Simulation summary

MgCl2 (Pnnm)
functional: GGA-PBEsol
remark: without LO-TO splitting
highest-frequency Γ mode without LO–TO splitting: 317 cm-1

ferrous bromide, atomically thin sheet, in-plane εxx = εyy = +3%
functional: r²SCAN
remark: without LO-TO splitting
highest-frequency Γ mode without LO–TO splitting: 219 cm-1

InGaAlP3 (Cm)
functional: PET-OMat-S+D3(BJ) (machine-learned potential)
remark: without LO-TO splitting
highest-frequency Γ mode without LO–TO splitting: 431 cm-1

W3Mo5N8 (Cm, No. 8)
functional: PET-OMat-S (machine-learned potential)
remark: without LO-TO splitting
highest-frequency Γ mode without LO–TO splitting: 597 cm-1

B2NP (P3m1, No. 156)
functional: GGA-PBEsol
remark: without LO-TO splitting
highest-frequency Γ mode without LO–TO splitting: 964 cm-1

TiW (Cmmm, No. 65)
functional: GGA-PBE
remark: without LO-TO splitting
highest-frequency Γ mode without LO–TO splitting: 229 cm-1

β-indium(II) selenide, -1.5% isotropic strain within the (0001) plane
functional: LDA
remark: without LO-TO splitting
highest-frequency Γ mode without LO–TO splitting: 235 cm-1
observed: unstrained InSe (P63/mmc): highest zone-centre phonon 227 cm⁻¹ (micro-Raman at room temperature)

ZrSSe (R3m, No. 160)
functional: PBE+D3(BJ)
remark: without LO-TO splitting
highest-frequency Γ mode without LO–TO splitting: 323 cm-1

In6As5Sb (Pm)
functional: PET-MAD-S 1.6 (machine-learned potential)
remark: without LO-TO splitting
highest-frequency Γ mode without LO–TO splitting: 214 cm-1

LiAgClBr (P4/mmm, No. 123)
functional: GGA-PBE
remark: without LO-TO splitting
highest-frequency Γ mode without LO–TO splitting: 151 cm-1

LaLuAl2O6 (I-42m, No. 121), at a pressure of 3 GPa
functional: GGA-PBE
remark: without LO-TO splitting
highest-frequency Γ mode without LO–TO splitting: 752 cm-1

marcasite ruthenium diphosphide, under uniaxial strain of +3% in the [100] direction
functional: r²SCAN
remark: without LO-TO splitting
highest-frequency Γ mode without LO–TO splitting: 496 cm-1